Simulation summary

Hf3SnO8 (Immm)
functional: DFT-HSE06
calculated band gap: 4.52 eV

KNdGeS4 (P21)
functional: r²SCAN+rVV10
remark: 4f levels left out
calculated band gap: 2.70 eV

AgAl3As2Te2 (P-4m2)
functional: DD-r²SCANH with spin-orbit coupling
calculated band gap: 1.72 eV

tetragonal chromium tantalum oxide CrTaO4 (I41md)
functional: DFT-HSE06
calculated band gap: 4.01 eV
expt.: CrTaO4 (alloy, P42/mnm): band gap 2.82 eV (UV-vis diffuse reflectance)

CaZnO2 (Pmc21)
functional: G0W0 with spin-orbit coupling
calculated band gap: 4.07 eV

monoclinic zinc molybdenum oxide ZnMoO2 (C2/m)
functional: DFT-HSE06
calculated band gap: 1.09 eV

tetragonal AgPN2 (I-42d)
functional: G0W0 with spin-orbit coupling
calculated band gap: 3.41 eV

monoclinic calcium yttrium niobium oxide Ca2YNbO6 (P21/c)
functional: DFT-HSE06
calculated band gap: 5.10 eV

orthorhombic RbBePO4 (Pna21)
functional: TASK
calculated band gap: 8.43 eV

CsSeH (R3m)
functional: HSE06+D3
calculated band gap: 3.76 eV

hexagonal lutetium copper oxide LuCuO2 (P63/mmc)
functional: DFT-HSE06
calculated band gap: 3.91 eV

trigonal Sr2H2Te (P-3m1)
functional: optB86b-vdW
calculated band gap: 1.56 eV

KSrVO4 (P212121)
functional: r²SCAN+rVV10
calculated band gap: 4.27 eV

hexagonal Sc4AsTe3 (P63/mmc)
functional: r²SCAN+rVV10
calculated band gap: 0.00 eV

In2Se3 (Cc)
functional: DFT-HSE06
calculated band gap: 1.48 eV
expt.: In2Se3 (α): band gap 1.2 eV

hexagonal titanium gallium antimonide Ti10Ga3Sb3 (P-62m)
functional: DFT-r2SCAN
calculated band gap: 0.00 eV

tetragonal copper magnesium indium sulfide CuMg2InS4 (I-42m)
functional: DFT-HSE06
calculated band gap: 2.44 eV

rhombohedral intermetallic NbMo4 (R-3m)
functional: DFT-r2SCAN
calculated band gap: 0.00 eV

tetragonal niobium vanadium ruthenium boride Nb2VRu5B2 (P4/mbm)
functional: DFT-r2SCAN
calculated band gap: 0.00 eV

triclinic BiNbO4
functional: DD-r²SCANH with spin-orbit coupling
calculated band gap: 4.14 eV
expt.: band gap 3.36 eV (powder, diffuse reflectance)

HgGeTeO6 (P312)
functional: DFT-HSE06
calculated band gap: 2.43 eV

defect chalcopyrite CdIn2Te4 (I-4)
functional: DD-r²SCANH with spin-orbit coupling
calculated band gap: 1.61 eV
expt.: band gap 1.15 eV (indirect)

Sr6ScGa(BO3)6 (R-3)
functional: DFT-HSE06
calculated band gap: 6.67 eV

Y4Zr3O12 (P-1)
functional: DFT-HSE06
calculated band gap: 5.87 eV